DFT (PBEsol) run on Cl5 K2 Na3 in I4/mmm, #139 finished: lattice parameter along the a axis = 4.204 Å, lattice parameter c = 29.11 Å, D_calc = 2.094 g/cm³, avg. NN distance r_NN = 2.812 Å, shortest interatomic distance = 2.722 Å
DFT (PBE) run on B1 Ni1 in Cmcm, #63, Cu at the Ni position, 25% Cu doping finished: lattice parameter along the a axis = 3.022 Å, unit-cell edge length b = 7.397 Å, lattice parameter c = 2.984 Å, ⟨d_NN⟩ (dopant site, 7-fold coordination) = 2.212 Å, atomic volume change ΔΩ/Ω_0 = 3.054 %
DFT (PBE) run on Al1 In1 Nb6 in Pm-3, #200, Ta at the Nb position, 4.17% Ta doping finished: lattice parameter along the a axis = 5.258 Å, ⟨d_NN⟩ (dopant site, 14-fold coordination) = 3.050 Å, atomic volume change ΔΩ/Ω_0 = -0.020 %
DFT (PBE) run on Ba1 C1 Cl1 Hf1 in R3m, #160 finished: lattice parameter along the a axis = 3.575 Å, lattice parameter c = 22.70 Å, D_calc = 7.202 g/cm³, avg. NN distance r_NN = 2.551 Å, shortest interatomic distance = 2.227 Å
DFT (PBE) run on Cd4 Mg2 S5 Se1 in P3m1, #156, Ag at the Mg position (next to 1 S and 3 Se), site fraction 1/6 finished: lattice parameter along the a axis = 4.168 Å, lattice parameter c = 20.52 Å, ⟨d_NN⟩ (dopant site, 4-fold coordination) = 2.595 Å, atomic volume change ΔΩ/Ω_0 = 0.168 %
DFT (r2SCAN) run on tetragonal scheelite BiVO₄, Cl at the O position, 3.12% Cl doping finished: lattice parameter along the a axis = 5.182 Å, lattice parameter c = 11.74 Å, mean nearest-neighbor distance d_NN of the dopant site = 2.326 Å, atomic volume change ΔΩ/Ω_0 = 3.396 %
DFT (r2SCAN) run on AgCuS in Cmcm finished: lattice parameter along the a axis = 3.933 Å, unit-cell edge length b = 6.769 Å, lattice parameter c = 8.265 Å, D_calc = 6.143 g/cm³, avg. NN distance r_NN = 2.317 Å, shortest interatomic distance = 2.256 Å; vs lab value: a = 4.06, b = 6.66, c = 7.99 Å (diffraction, on the paper's own axes), density 6.26 g/cm³ (stromeyerite)
DFT (r2SCAN) run on cubic KZnF₃, Ga at the Zn position, 12.5% Ga doping finished: lattice parameter along the a axis = 4.072 Å, ⟨d_NN⟩ (dopant site, 6-fold coordination) = 2.016 Å, atomic volume change ΔΩ/Ω_0 = 1.625 %
DFT (PBE) run on AlAg in R-3m finished: lattice parameter along the a axis = 2.960 Å, lattice parameter c = 13.40 Å, D_calc = 6.603 g/cm³, avg. NN distance r_NN = 2.813 Å, average distance d_avg from Ag to the 12 nearest atoms = 2.887 Å
DFT (PBEsol) run on Ba2 Cl2 P1 Rb1 in P-6m2, #187 finished: lattice parameter along the a axis = 4.470 Å, lattice parameter c = 12.04 Å, D_calc = 3.681 g/cm³, avg. NN distance r_NN = 3.215 Å, shortest interatomic distance = 3.144 Å
DFT (PBE) run on Li3CaMnN3 in R-3, Sb substituting for Ca, 1 in 4 finished: lattice parameter along the a axis = 5.754 Å, lattice parameter c = 18.59 Å, ⟨d_NN⟩ (dopant site, 6-fold coordination) = 2.504 Å, atomic volume change ΔΩ/Ω_0 = 1.624 %
PBE+D3(BJ) run on Bi1 Cl1 Te1 in P6₃mc, #186, +1.6% biaxial strain in the (0001) plane, indexed on the ordered cell finished: lattice parameter along the a axis = 4.310 Å, lattice parameter c = 12.23 Å; vs lab value: Bi1 Cl1 Te1 (hexagonal layered low-pressure phase, P63mc): a = 4.245, c = 12.399 Å (single crystal, single-crystal XRD)